1. Ir3Ga2Al (No. 123): r2SCAN+SOC density of states within about 0.2 eV of the Fermi level 0.325 states/eV per atom
2. Na3AuSe2 (No. 167): DD-r2SCANH calculated smallest direct gap 4.373 eV
3. CaLaAuIn (No. 216): HSE06 energy of formation -0.66 eV/atom
4. Nb4Ti2Mo3 (No. 164): MACE-MPA-0 (machine-learned potential) volume 16.9 Å³/atom
5. Pd7Au (Fm-3m): HSE06 volume 15.3 Å³/atom
6. SrTiF5 (C2/c): r²SCAN largest spin moment on one atom 0.758 μB
7. MgGa2Se4 (No. 111): HISS calculated smallest direct gap 2.649 eV; vs measured: MgGa2Se4 (defect chalcopyrite-like, tetragonal, I-4): band gap 2.96 eV (powder, 300 K, UV-Vis-NIR diffuse reflectance)
8. Zn2SnGeN4 (No. 82): r²SCAN mean electron mass 0.12 m_e